{"compound": "Mg3InGaO6", "space_group": "R3m", "method": "PBEsol", "elastic constant C33 [GPa]": 222.6, "elastic constant C44 [GPa]": 52.10, "Poisson's ratio from the Hill-averaged bulk and shear moduli": 0.333, "polycrystalline longitudinal sound velocity [km/s]": 6.865, "transverse elastic wave velocity in the polycrystal [km/s]": 3.434, "θD from the mean sound velocity [K]": 503.7}
{"compound": "rhombohedral Ba3Mg3SbAs2H3", "space_group": "R3", "method": "PET-OMAD-S (machine-learned potential)", "enthalpy of formation [eV atom⁻¹]": -0.8}
{"compound": "hexagonal HfZrSnC (hafnium zirconium tin carbide)", "space_group": "P-6m2", "method": "PET-OMAD-S (machine-learned potential)", "bulk modulus K [GPa]": 128}
{"compound": "spinel cadmium aluminate", "method": "r2SCAN", "V/N [Å³ per atom]": 10}
{"compound": "tetragonal cadmium orthogermanate", "space_group": "I-42m", "method": "r²SCAN+D3(BJ)-ATM", "directionally averaged hole effective mass (harmonic mean) [m_e]": 2.279}
{"compound": "half-Heusler lithium zinc arsenide", "space_group": "F-43m", "system": "at a pressure of 4.5 GPa", "method": "PBEsol+D3(BJ)", "V/N [Å³ per atom]": 15}
{"compound": "wurtzite CdTe", "space_group": "P63mc", "system": "+3% biaxial strain in the (11-20) plane", "method": "r2SCAN", "V/N [Å³ per atom]": 36, "expt.": "unstrained CdTe (F-43m): volume = 34.01 Å³/atom (diffraction)"}
{"compound": "tetragonal Sr2NbO4 (strontium niobium oxide)", "space_group": "I4/mmm", "method": "HSEsol", "V/N [Å³ per atom]": 14}